First-principles data

[DFT-HSE06] monoclinic Y20Hf9N32 (Cm): formation energy = -1.77 eV per atom
[DFT-r2SCAN] Y2NiRhAs2 (Pmmn): magnetic moment = 0.00 μB per atom
[DFT-r2SCAN] TaW2N3 (P3121): volume = 11.8 Å³ per atom
[G0W0 with spin-orbit coupling] monoclinic Cs2Cd2O3 (P21/c): computed band gap = 2.33 eV
[DFT-r2SCAN] Ni24Zn8N7 (Pm-3m): bulk modulus = 211 GPa
[DFT-r2SCAN] KTi4Ta14Re16Bi4 (P4/mmm): density = 15.17 g/cm³, energy above competing phases = 25 meV/atom, cohesive energy = 7.14 eV/atom, states at Fermi level = 0.21 per eV per atom
[DFT-r2SCAN] Ta48Ge15Se (P1): formation energy = -0.32 eV per atom
[DFT-r2SCAN] trigonal Ni2Cu4C (P-3m1): mean surface energy of the equilibrium shape = 0.45 J/m², share of the equilibrium shape on its main form of face = 84 %, flatness of the equilibrium shape = 9.58, elongation of the equilibrium shape = 1, sphericity of the equilibrium shape = 0.44
[r2SCAN+rVV10] rhombohedral MgHgTe2 (10-11) (R-3m): surface energy = 0.33 J/m²
[DFT-r2SCAN] W3Te2Se4 (Cmcm): formation energy = -0.43 eV per atom
[r2SCAN+rVV10] tetragonal BaPaWN4 (P4/nmm): surface energy of the lowest termination of the easiest face = 0.43 J/m²
[DFT-r2SCAN] monoclinic Hf3Pd4As4 (Pm): shear modulus = 55 GPa, Young's modulus = 146 GPa
[DFT-HSE06] orthorhombic SnWO4: computed least direct gap = 2.41 eV, density = 7.31 g/cm³, energy above competing phases = 11 meV/atom; vs experiment: SnWO4 (β, cubic, P213): band gap = 2.6 eV
[r2SCAN+U] trigonal NaGdMg2Mo6O16 (P3m1) (remark: the magnetic order is undecided): largest atomic moment = 6.83 μB, magnetisation = 0.27 T, lead of parallel spins over the best other order = 0.0 meV per magnetic atom
[r2SCAN+U] monoclinic La2Cu2O5 (Pm): density = 5.52 g/cm³, energy above competing phases = 91 meV/atom
[a hybrid's calculation of manganese's light (HSE06 ΔSCF on r2SCAN+U's structure, scaled to measurement)] monoclinic SrLaZnTaO6 (Pc): energy of Mn²⁺'s emission = 1.59 eV